Calculated properties

compound, space group, case, functional, remark, result, experiment
cubic SrRuO₃, -, at 10 gigapascals, PBEsol, -, unit-cell parameter a 3.850 Å; crystal density 6.888 g/cm³; average distance from each atom to its closest neighbor 2.084 Å; shortest O–neighbor distance in the first coordination shell 1.925 Å; distance from O to its farthest first-shell neighbor 1.925 Å; dilatation ΔV/V -4.584 %, "SrRuO3 (orthorhombic, Pnma) at ambient pressure: density 6.484 g/cm³"
intermetallic Ag₃Cd, P6₃/mmc, uniaxially strained by +1.5% along [0001], PBEsol, -, unit-cell parameter a 5.781 Å; lattice constant c 4.825 Å; crystal density 10.37 g/cm³; average distance from each atom to its closest neighbor 2.873 Å; shortest Cd–neighbor distance in the first coordination shell 2.890 Å; distance from Cd to its farthest first-shell neighbor 2.941 Å, -
V2Fe2O3F9, P1, -, PBE+U, -, unit-cell parameter a 5.333 Å; unit-cell edge length b 5.351 Å; lattice constant c 9.478 Å, -
copper iron phosphide CuFeP, P6̄2m, -, PBE, -, unit-cell parameter a 6.004 Å; lattice constant c 3.457 Å; crystal density 6.940 g/cm³; average distance from each atom to its closest neighbor 2.304 Å, -
copper cadmium gallium oxide CuCdGaO₃, P3m1, at 8 gigapascals, r²SCAN, -, unit-cell parameter a 3.018 Å; lattice constant c 8.074 Å; crystal density 7.655 g/cm³; average distance from each atom to its closest neighbor 2.077 Å; shortest O–neighbor distance in the first coordination shell 1.983 Å; distance from O to its farthest first-shell neighbor 2.262 Å, -
barium silver zirconium telluride BaAg₂ZrTe₄, Cmm2, at 4 gigapascals, PBE, -, unit-cell parameter a 8.645 Å; unit-cell edge length b 10.18 Å; lattice constant c 5.592 Å; crystal density 6.444 g/cm³; average distance from each atom to its closest neighbor 2.821 Å, -
magnesium zinc oxide MgZn₅O₆, Cm, (001)-plane biaxial strain: -0.75%, PBE, -, unit-cell parameter a 11.90 Å; unit-cell edge length b 3.269 Å; lattice constant c 7.820 Å; crystal density 5.038 g/cm³; average distance from each atom to its closest neighbor 1.992 Å; shortest O–neighbor distance in the first coordination shell 1.975 Å, -
chalcopyrite ZnSnP2, I-42d, -3% uniaxial strain along [001], PBEsol, -, unit-cell parameter a 5.682 Å; lattice constant c 10.94 Å; crystal density 4.625 g/cm³; average distance from each atom to its closest neighbor 2.394 Å; shortest Sn–neighbor distance in the first coordination shell 2.510 Å; distance from Sn to its farthest first-shell neighbor 2.510 Å, "unstrained ZnSnP2 (chalcopyrite, I-42d): a = 5.652, c = 11.305 Å (298 K), density 4.527 g/cm³ (X-ray)"
yttrium lutetium ruthenium carbide YLuRu₆C₄, P6/mmm, (0001)-plane biaxial strain: +1.5%, r²SCAN, -, unit-cell parameter a 5.530 Å; lattice constant c 5.760 Å; crystal density 9.998 g/cm³; average distance from each atom to its closest neighbor 2.268 Å; shortest Ru–neighbor distance in the first coordination shell 2.142 Å; distance from Ru to its farthest first-shell neighbor 2.157 Å, -
yttrium scandium indium nitride YScInN₃, P3m1, (0001)-plane biaxial strain: +1.5%, PBE, -, unit-cell parameter a 3.406 Å; lattice constant c 7.979 Å; crystal density 6.023 g/cm³; average distance from each atom to its closest neighbor 2.348 Å; shortest In–neighbor distance in the first coordination shell 2.370 Å; distance from In to its farthest first-shell neighbor 2.408 Å, -
beta-ZrMo₂O₈, -, (010)-plane biaxial strain: -3%, PBE, -, unit-cell parameter a 11.09 Å; unit-cell edge length b 8.516 Å; lattice constant c 7.330 Å; crystal density 4.670 g/cm³; average distance from each atom to its closest neighbor 1.831 Å; shortest O–neighbor distance in the first coordination shell 1.676 Å, "ZrMo2O8 (C2/c): a = 11.433, b = 7.935, c = 7.46 Å (single crystal, single-crystal diffraction, on the paper's own axes); unstrained ZrMo2O8 (monoclinic, C2/c): density 4.771 g/cm³ (powder, X-ray density, X-ray diffraction)"
ordered Ge₀.₂₅Si₀.₇₅, P4̄m2, (001)-plane biaxial strain: -1.5%, PBEsol, -, unit-cell parameter a 3.830 Å; lattice constant c 5.559 Å; crystal density 3.195 g/cm³; average distance from each atom to its closest neighbor 2.357 Å; shortest Si–neighbor distance in the first coordination shell 2.348 Å; distance from Si to its farthest first-shell neighbor 2.384 Å, -
ordered W₀.₅Mo₀.₅Si₂, C2/m, uniaxially strained by +2% along [100], PBEsol, -, unit-cell parameter a 8.627 Å; unit-cell edge length b 3.188 Å; lattice constant c 6.405 Å; crystal density 8.014 g/cm³; average distance from each atom to its closest neighbor 2.602 Å; shortest W–neighbor distance in the first coordination shell 2.603 Å, -
HfZrO4, Pc, +1% uniaxial strain along [001], PBE, -, unit-cell parameter a 5.098 Å; unit-cell edge length b 5.061 Å; lattice constant c 5.348 Å; crystal density 8.032 g/cm³; average distance from each atom to its closest neighbor 2.069 Å; shortest Hf–neighbor distance in the first coordination shell 2.042 Å, -
intermetallic PdNi, R3̄m, (0001)-plane biaxial strain: +2%, PBEsol, -, unit-cell parameter a 2.709 Å; lattice constant c 12.34 Å; crystal density 10.49 g/cm³; average distance from each atom to its closest neighbor 2.584 Å; shortest Pd–neighbor distance in the first coordination shell 2.584 Å; distance from Pd to its farthest first-shell neighbor 2.709 Å, -
TbMn2S4, Cccm, -, PBE, -, unit-cell parameter a 5.986 Å; unit-cell edge length b 9.600 Å; lattice constant c 9.811 Å, -
intermetallic NbRuCo₂, Pmm2, uniaxially strained by +0.5% along [100], PBEsol, -, unit-cell parameter a 3.703 Å; unit-cell edge length b 3.678 Å; lattice constant c 11.01 Å; crystal density 10.36 g/cm³; average distance from each atom to its closest neighbor 2.574 Å; shortest Nb–neighbor distance in the first coordination shell 2.535 Å, -
intermetallic Co₂Pd, P3̄m1, (0001)-plane biaxial strain: -3%, PBEsol, -, unit-cell parameter a 2.510 Å; lattice constant c 6.331 Å; crystal density 10.78 g/cm³; average distance from each atom to its closest neighbor 2.431 Å; shortest Pd–neighbor distance in the first coordination shell 2.510 Å; distance from Pd to its farthest first-shell neighbor 2.646 Å, -
BaSrTi2O6, Pmm2, -, PBEsol, doubtful: the cell's symmetry or starting geometry may have kept it from a lower structure, unit-cell parameter a 3.933 Å; lattice constant c 3.981 Å; crystal density 5.623 g/cm³; average distance from each atom to its closest neighbor 2.078 Å; shortest O–neighbor distance in the first coordination shell 1.865 Å; distance from O to its farthest first-shell neighbor 2.007 Å, -
niobium zirconium oxide NbZr₂O₆, P3̄m1, (112̄0)-plane biaxial strain: +1%, PBE, -, unit-cell parameter a 3.610 Å; lattice constant c 8.886 Å; crystal density 6.213 g/cm³; average distance from each atom to its closest neighbor 2.186 Å; shortest Zr–neighbor distance in the first coordination shell 2.202 Å; distance from Zr to its farthest first-shell neighbor 2.253 Å, -
SnGe₅Se₂Te₄, Cm, uniaxially strained by +1% along [001], PBE, -, unit-cell parameter a 14.04 Å; unit-cell edge length b 4.186 Å; lattice constant c 12.21 Å; crystal density 5.760 g/cm³; average distance from each atom to its closest neighbor 2.763 Å; shortest Sn–neighbor distance in the first coordination shell 2.843 Å, -
barium europium fluoride Ba₃EuF₈, P4mm, -, PBE+U, -, unit-cell parameter a 4.031 Å; lattice constant c 13.31 Å, -
WN, P63mc, -, PBEsol, -, unit-cell parameter a 2.887 Å; lattice constant c 6.397 Å; crystal density 14.23 g/cm³; average distance from each atom to its closest neighbor 1.986 Å, "WN (phase not stated): density 15940 kg/m³, or 15.94 g/cm³"
cadmium iodide CdI₂, -, 2D sheet, PBEsol, -, unit-cell parameter a 4.224 Å; average distance from each atom to its closest neighbor 2.976 Å; out-of-plane distance between the outermost atoms 3.412 Å; shortest I–neighbor distance in the first coordination shell 2.976 Å; distance from I to its farthest first-shell neighbor 2.976 Å, -